Simulation summary

## tetragonal Na₂InPS₄ (I4̄2m)
LDA results
⟨ε∞⟩: 5.537
directionally averaged long-wavelength refractive index: 2.353
birefringence (ne − no): 0.185

## rhombohedral CaPS₃ (R3̄)
rVV10 results
effective mass of electrons: 0.92 m₀

## trigonal CdGa₂SnO₆ (P3̄m1)
TASK results
computed energy gap: 0.51 eV

## orthorhombic Ta₃P₅ (Cmcm), biaxially strained by +1.5% in the (010) plane
HSE results
volume per atom: 18.8 Å3/atom

## hexagonal LiCdAs (P6₃mc)
PET-MAD-S 1.6 (machine-learned potential) results
C44: 21.38 GPa
νH: 0.256
longitudinal wave speed cL in a polycrystal: 3.989 km s⁻¹
vt (polycrystal): 2.283 km s⁻¹
Debye temperature ΘD from the average sound velocity: 275.6 K

## trigonal Ti₃TaC₂As₂ (P3m1)
HSEsol+SOC results
computed energy gap: 0.00 eV

## tetragonal CsO₄Br (I4₁/amd)
HSE results
a-axis length: 5.831 angstrom
unit-cell edge length c: 15.01 angstrom
volumetric mass density: 3.604 g/cm3
mean NN distance: 1.883 angstrom
mean nearest-neighbour (NN) distance of bromine for a coordination number of 4: 1.609 angstrom
measured: a = 5.751, c = 14.821 Å (diffraction)

## cubic ZnO₂, -4.5% (001) biaxial strain, out-of-plane dimension fixed
r²SCAN results
strain energy Es: 53.57 meV atom⁻¹
mean in-plane stress σ∥ (positive = tensile): -22.30 GPa

## AlSb, uniaxial [110] strain of +2%
PET-MAD-S 1.6 (machine-learned potential) results
volume per atom: 29.8 Å3/atom
measured: unstrained AlSb (F-43m): volume = 28.86 Å³/atom (diffraction)

## monoclinic ordered AlSe₀.₇₅S₀.₂₅ (Cm)
BEEF-vdW results
remark: doubtful
directionally averaged hole effective mass (harmonic mean): 0.784 m₀

## RuPtO4 (Cmmm)
SevenNet-0 (machine-learned potential) results
volume per atom: 11.1 Å3/atom

## trigonal RhPt₂Ga₂ (P3̄m1)
r²SCAN results
formation energy: -0.60 eV atom⁻¹